First-principles data

Q: What does PET-MAD-S 1.6 (machine-learned potential) give for Nb1 Ta5 (space group P2/m) ([001] axis strained uniaxially by +2.4%)?
A: The V/N is 18 Å³ per atom.

Q: What does PBE give for tetragonal ZnF2 ((001) in-plane biaxial strain of +0.8%)?
A: The unit-cell edge length a is 4.841 angstrom, the unit-cell edge length c is 3.162 angstrom, the density ρ is 4.632 g/cm³, the mean nearest-neighbour distance is 2.071 angstrom, the minimum first-shell distance around F is 2.071 angstrom and the maximum distance from F to its first-shell neighbors is 2.085 angstrom.
When unstrained ZnF2 (rutile, P42/mnm) is measured, a = 4.72, c = 3.14 Å. When unstrained ZnF2 (tetragonal, P42/mnm) is measured, the density is 4.9 g/cm³.

Task: estimate the PBEsol+D3(BJ) result for Al1 In1 P1 Sb1 (space group P-4m2).
Answer: lowest Γ-point phonon frequency excluding acoustic modes (imaginary reported as negative) 42.82 1/cm

Task: estimate the GFN1-xTB (tight binding) result for Co1 Ni4 Si10 (space group R-3m).
Answer: V/N 15 Å³ per atom

Q: What does GW (G0W0 from LDA) give for Ca1 O3 Ti1 (space group Pm-3m) (cell parameters taken from CaZrO3)?
A: The theoretical energy band gap is 2.8 eV.
When unstrained Ca1 O3 Ti1 (perovskite, Pnma) is measured, the band gap is 3.56 eV.

Q: What does PET-OMAD-S+D3(BJ) (machine-learned potential) give for O2 Pb1 Sn1 (space group P4/nmm) (remark: without LO-TO splitting)?
A: The ω_max(Γ) is 496 1/cm.

Task: estimate the PBE+D3(BJ) result for a sheet of Bi2 Sb4 Se6 Te3 (-2.4% equibiaxial in-plane strain).
Answer: conduction band minimum below the vacuum level 4.5 eV

Q: What does PBEsol give for InBiSe (space group P3m1)?
A: The electronic DOS in a window of about ±0.4 eV centered on the Fermi energy is 0.541 states/eV per atom.

Task: estimate the r2SCAN result for Hg1 Mg1 S2 (space group R3m).
Answer: CBM effective mass 0.14 m_0

Task: estimate the PBE result for gamma-TiFeH2 (space group Cmmm) ((001) in-plane biaxial strain of -1.6%).
Answer: electronic DOS in a window of about ±0.2 eV centered on the Fermi energy 0.680 states/eV per atom, highest spin moment of any atom 0.000 Bohr magnetons, energy relative to the unstrained structure 3.255 meV atom⁻¹ and average in-plane stress (tensile positive) -5.310 GPa

Task: estimate the EAM (force field) result for Ta2MoCo9 (space group R-3m).
Answer: lowest Γ-point phonon frequency excluding acoustic modes (imaginary reported as negative) 79.26 1/cm

Q: What does r2SCAN give for 2H-InAs?
A: The lowest Γ-point phonon frequency excluding acoustic modes (imaginary reported as negative) is 41.78 1/cm.

Q: What does r2SCAN give for Ge2 Nb1 Tl1 (space group P63mc)?
A: The theoretical energy band gap is 0.0 eV.

Q: What does PBE give for AlTa5C6 (space group P-3m1)?
A: The electronic DOS in a window of about ±0.4 eV centered on the Fermi energy is 0.275 states/eV per atom.

Q: What does MS2 give for S (space group P3121) (remark: without LO-TO splitting)?
A: The ω_max(Γ) is 498 1/cm.
Experimentally, S (Fddd) has a highest zone-centre phonon of 477 cm⁻¹ (the highest of the modes with A_g symmetry, below 20 K, by vibrational spectroscopy).

Task: estimate the LDA result for Hf1 Si4 Zr3 (space group Pmm2) (remark: doubtful: it includes the strain energy of another functional's geometry).
Answer: formation energy from the elements -0.6 eV atom⁻¹

Task: estimate the PBE+D3(BJ) result for Ga2 S1 Se1 (space group P-6m2) (P-6m2-type order, 0% pairs of dissimilar atoms).
Answer: formation energy from the elements -0.6 eV atom⁻¹

Q: What does PBEsol give for Ag1 Au4 In1 (space group P-6m2)?
A: The formation energy from the elements is -0.1 eV atom⁻¹.

Q: What does PET-OMat-S+D3(BJ) (machine-learned potential) give for Hf2 S6 Zr1 (space group C2/m) ((001) in-plane biaxial strain of -1.5%) (remark: without LO-TO splitting)?
A: The ω_max(Γ) is 343 1/cm.

Task: estimate the r2SCAN result for C5 Si3 Ti2 (space group P3m1).
Answer: average electronic part of the relative permittivity 10.33 and zero-frequency electronic refractive index (directional average) 3.214

Task: estimate the PBE0 result for Cl2 K1 Tl1 (space group P-3m1).
Answer: theoretical energy band gap 5.4 eV

Task: estimate the PBE result for Cd1 Cl8 Li6 (space group Fm-3m).
Answer: V/N 19 Å³ per atom

Task: estimate the PBEsol result for La1 Ru3 Sb1 Si1 (space group P-6m2) ([1-100] axis strained uniaxially by +0.8%).
Answer: unit-cell edge length a 5.775 angstrom, unit-cell edge length c 3.785 angstrom, density ρ 9.039 g/cm³, mean nearest-neighbour distance 2.618 angstrom, minimum first-shell distance around Si 2.450 angstrom and maximum distance from Si to its first-shell neighbors 2.460 angstrom

Q: What does MEAM (force field) give for MnFe2Co2 (space group Imm2) (-2% uniaxial strain along [100])?
A: The V/N is 12 Å³ per atom.